* W3Mo2Ru5 (P4/mmm): HSE06 (remark: doubtful: it includes the strain energy of another functional's geometry) ΔEf 0.10 eV per atom
* Sn₃S₂Se₄ (P3m1): r2SCAN+D3(BJ) ΔEf -0.48 eV per atom
* NiPtMoNb (Pmmm): r2SCAN ΔEf -0.31 eV per atom
* Pt10SeS7 (P1): PBEsol ΔEf -0.38 eV per atom
* Po₃Sb₂ (R3̄m): PET-MAD-S 1.6+D3(BJ) (machine-learned potential) ΔEf 0.01 eV per atom
* GaCuDy₂ (P4/mmm): SevenNet-l3i5 (machine-learned potential) (remark: not the ground state) ΔEf -0.42 eV per atom
* PdPtFeMn (Imm2): optB88-vdW (remark: doubtful: it includes the strain energy of another functional's geometry) ΔEf -0.10 eV per atom
* CoAl₇MoNb₂ (Cm): vdW-DF-C09 (remark: doubtful: it includes the strain energy of another functional's geometry) ΔEf -0.26 eV per atom
* C₂₀H₁₂Cl₂N₄O₄ (Cc): LDA (remark: doubtful: it includes the strain energy of another functional's geometry) ΔEf -0.24 eV per atom
* GaYB₂O₆ (R3̄): HSE06 (remark: doubtful: it includes the strain energy of another functional's geometry) ΔEf -2.78 eV per atom
* Ge₂Mg₃ZnO₆ (P4mm): LDA (remark: doubtful: it includes the strain energy of another functional's geometry) ΔEf -1.76 eV per atom
* K3Tl3H4F2 (C2): BEEF-vdW (remark: doubtful: it includes the strain energy of another functional's geometry) ΔEf -0.70 eV per atom
* Co₂FeSi (P4/mmm): r2SCAN ΔEf -0.39 eV per atom [expt.: Co2FeSi (Fm-3m): formation enthalpy -0.398 eV/atom (powder, 298 K, high-temperature direct synthesis calorimetry)]
* Al₅Co₄Pt (P4/m): r2SCAN (remark: doubtful) ΔEf -0.67 eV per atom
* CoIr₂Nb (Ama2): PBEsol ΔEf -0.47 eV per atom
* Rh₅Ca (P6/mmm): BEEF-vdW ΔEf -0.08 eV per atom
* SiC (P-4m2): RPA@r2SCAN ΔEf 0.58 eV per atom [expt.: SiC (cubic, beta, F-43m): formation enthalpy -65.3 kJ/mol (298.15 K)]
* Sn₂Pb₃Se₅ (I4/mmm): MS2 ΔEf -0.48 eV per atom
* Bi₂ThLi₂ (P3̄m1): PET-OMat-S (machine-learned potential) ΔEf -0.54 eV per atom
* Re₂WS₂Se₂Te₂ (P3m1): r2SCAN+rVV10 ΔEf -0.25 eV per atom
* NiFeScGe₂ (I4̄m2): PBEsol ΔEf -0.54 eV per atom
* HfZr2Pt4Ge2Si2 (Immm): SOGGA ΔEf -1.00 eV per atom
* Co4InSn2Sb (I4/mmm): HSE06 ΔEf 0.62 eV per atom
* Gd2S3-type Sc2O3 (Pnma): PBEsol ΔEf -3.51 eV per atom [expt.: Sc2O3 (C-type (bcc), Ia-3): formation enthalpy -1909 kJ/mol (298.15 K)]